Fe2CoGe (space group F-43m) by r2SCAN+rVV10 → net magnetization 1.44 μB per atom; vs measured: saturation moment per atom = 1.35 μB (polycrystal, 5 K, SQUID magnetometry at 5 T)